Simulation summary

Compound, Symmetry, Case, Theory, Mean atomic volume [Å3/atom], experiment
orthorhombic MnP, "Pnma, #62", -, r²SCAN, 13.1, volume 12.34 Å³/atom (diffraction)
tetragonal Cu2Sb, "P4/nmm, #129", -, r²SCAN, 16.1, volume 16.28 Å³/atom (diffraction)
CuNbO3, C2/m, -, PBEsol, 13.8, volume 13.54 Å³/atom (diffraction)
tetragonal TmCoB, "P4/nmm, #129", -, r²SCAN, 14.9, -
tetragonal LaPd2Sb2, "P4/nmm, #129", -, r²SCAN+rVV10, 22.7, -
Cu24FeSn4W3S32, I-42m, -, r²SCAN, 18.7, -
cubic V, "Pm-3n, #223", spin polarisation off, r²SCAN, 13.5, V (Im-3m): volume 13.88 Å³/atom (diffraction)
hexagonal Ag6ZnAl, "P-6m2, #187", -, r²SCAN, 16.5, -
orthorhombic Fe6GaAl, "Cmmm, #65", -, r²SCAN, 12.1, -
Ti2TcCo, Fm-3m, -, r²SCAN, 13.9, -
tetragonal ThFeC, "P42/mmc, #131", -, r²SCAN, 17.4, -
ScCuSn, P63mc, -, r²SCAN+rVV10, 18.8, -
thiospinel CuPt2S4, -, spin polarisation off, HSE06, 17.7, -
orthorhombic Ta4AlC2, "Cmcm, #63", -, r²SCAN, 13.8, -
monoclinic TbNbO4, -, -, r²SCAN, 12.4, "volume 12.99 Å³/atom (296 K, diffraction)"
orthorhombic LaFeO3, Pnma, -, r²SCAN, 12.1, volume 12.11 Å³/atom (diffraction)
orthorhombic Ba3AlP3, "Cmce, #64", -, r²SCAN+rVV10, 30.2, "volume 30.23 Å³/atom (200 K, diffraction)"
Fe3Ni13, P-6m2, -, r²SCAN, 10.7, -
monoclinic AgTa2Te4, "C2/m, #12", -, r²SCAN, 25.7, -
orthorhombic FePd2Se2, "Ibam, #72", -, r²SCAN, 16.7, -
bcc Ba, -, spin polarisation off, r²SCAN, 65.1, "Ba (Im-3m): volume 63.44 Å³/atom (300 K, diffraction)"
rhombohedral Sr2Pd3In, "R-3m, #166", -, r²SCAN+rVV10, 21.5, -
orthorhombic HoAgSe2, "P212121, #19", -, r²SCAN+rVV10, 24.1, -
orthorhombic Ho2TeS2, "Immm, #71", -, r²SCAN, 29.6, -